First-principles data

compound & space group & system & functional & remark & result & expt. \\
\hline
GaAl7N8 & Cm & - & PBEsol+D3(BJ) & - & calculated largest energy gap near the Fermi level 4.055 eV; calculated E_gap (HOMO-LUMO) 4.055 eV & - \\
Co3NiSi8 & Cmmm & neutral Si self-interstitial, pure-element reservoirs, 24-atom supercell & PBEsol & - & ΔEf 3.2 eV & - \\
zirconium triselenide & P21/m & - & PBE & - & near-Fermi-level density of states (DOS, window half-width ≈ 0.2 eV) 0.101 states/eV per atom & - \\
WTiTe4 & - & sheet & PBEsol & doubtful & length of lattice vector a 3.473 Å & - \\
potassium trisulfide & Cmc21 & - & PBEsol & - & volume 26 Å3/atom & volume = 27.08 Å³/atom (diffraction) \\
TaNbN2 & Pmc21 & (010) facet, 17.2 Å thick layer & rev-vdW-DF2 & doubtful: it includes the strain energy of another functional's geometry & surface energy 1.3 J/m2 & - \\
CrB-type zirconium monosilicide & - & (110) facet, 13.9 Å thick layer & PBEsol & - & vacuum work function 2.8 eV & - \\
beta-MgPd3 & - & (111) facet, 9.0 Å thick layer & PBE & - & near-Fermi-level density of states (DOS, window half-width ≈ 0.2 eV) 0.919 states/eV per atom & - \\
Mg6GaSb & Pmm2 & neutral Mg vacancy (site 4 of 4), pure-element reservoirs, 32-atom supercell & PBE & doubtful: it includes the strain energy of another functional's geometry & ΔEf 0.3 eV & - \\
KRbCrF6 & F-43m & - & PBE+U & doubtful & near-Fermi-level density of states (DOS, window half-width ≈ 0.4 eV) 0.422 states/eV per atom; spin polarisation in the vicinity of the Fermi level 100 % & - \\
WMo3S8 & Pmm2 & neutral Mo vacancy (site 1 of 3), 24-atom cell & PBE+D3(BJ) & doubtful: the moment doesn't fit the electron count, so bands are partly filled on this k-mesh & M_tot per cell 1.814 μ_B; highest spin moment of any atom 0.191 μ_B & - \\
Ge7Si5 & Cm & - & r2SCAN & - & length of lattice vector a 14.62 Å; unit-cell edge length b 3.921 Å; length of lattice vector c 9.380 Å & - \\
Ru2NiSi6 & Immm & (100) facet, 3.9 Å thick layer & PBE & - & calculated band gap 0.0 eV & - \\
PdNiSi2 & Pmn21 & (010) facet, 10.9 Å thick layer & PBE & - & near-Fermi-level density of states (DOS, window half-width ≈ 0.2 eV) 0.348 states/eV per atom & - \\
SiGe & P3m1 & Sb dopant on a Ge site (site 3 of 8), 12.5% Sb doping & PBEsol & - & length of lattice vector a 3.922 Å; length of lattice vector c 26.51 Å; mean dopant–neighbour distance over the 4 closest atoms 2.693 Å; change in average atomic volume 4.035 % & - \\
Zn5S2Se3 & I-4m2 & (100) surface, 8.0 Å film & PBE+D4 & - & VBM depth below vacuum 5.7 eV & - \\
SbNbS4 & P3m1 & Ti dopant on a Nb site, 1 of 4 replaced & PBE+D3(BJ) & - & near-Fermi-level density of states (DOS, window half-width ≈ 0.4 eV) 0.535 states/eV per atom & - \\
Ga2Al2P3As & Amm2 & neutral P on the As site, pure-element reservoirs, 32-atom supercell & PBEsol & - & ΔEf -0.3 eV & - \\
cubic Laves phase ZrV2 & - & neutral Zr on the vanadium site, 24-site supercell, μ_V at the V-rich limit & r2SCAN+rVV10 & - & ΔEf 0.3 eV & - \\
cadmium sulphide & - & (11-20) film, ca. 8 Å thick, outermost sulfur exchanged for selenium & HSE03 & - & calculated minimum direct band gap 2.512 eV & - \\
AuCoAs2 & P-3m1 & - & PBE & - & bulk elastic modulus 110 GPa & - \\
BN & P-6m2 & O substituting for N (site 1 of 2), 1 in 24 & rVV10 & - & M_tot per cell 1 μ_B; highest spin moment of any atom 0.037 μ_B & - \\
TiPtSi2 & Pmn21 & (100) facet, 7.1 Å thick layer & PBE & - & near-Fermi-level density of states (DOS, window half-width ≈ 0.2 eV) 0.692 states/eV per atom & - \\
YScAl2N4 & Pmmm & - & PBE+D2 & - & volume 11 Å3/atom & - \\
orthorhombic platinum silicide & Pnma & Ir dopant on a Pt site, 1 of 16 replaced & LDA & - & near-Fermi-level density of states (DOS, window half-width ≈ 0.4 eV) 0.243 states/eV per atom & - \\
Li2ZrMoO6 & R-3 & (11-20) facet, 5.1 Å thick layer & LDA & - & average nearest-neighbor distance 1.807 Å; extent of the slab's atomic coordinates along the surface normal 6.094 Å; shortest interatomic distance 1.724 Å & - \\
NaAgO & I4/mmm & (110) facet, 6.6 Å thick layer & PBEsol & - & calculated minimum direct band gap 1.547 eV & - \\
GeSb2Se2Te2 & - & neutral Sb on the Ge site in a sheet, pure-element reservoirs, 28-atom supercell & PBE & - & ΔEf 0.3 eV & - \\
SnGe2 & P3m1 & neutral Ge vacancy (next to 4 Ge), simulation box of 24 atoms & LDA & - & near-Fermi-level density of states (DOS, window half-width ≈ 0.4 eV) 0.265 states/eV per atom & - \\
PZT 50/50 & Pmm2 & In dopant on a Pb site, 1 of 8 replaced & PBEsol & - & M_tot per cell 1 μ_B; highest spin moment of any atom 0.147 μ_B & - \\
AgO4I & I-42m & - & PBEsol & - & volume 15 Å3/atom & AgO4I (I41/a): volume = 14.51 Å³/atom (diffraction) \\
ZrTiSe4 & P2/m & sheet, layer count 1 & MACE-MPA-0 (machine-learned potential) & doubtful: it includes the strain energy of another functional's geometry & E_form -1.2 eV per atom & - \\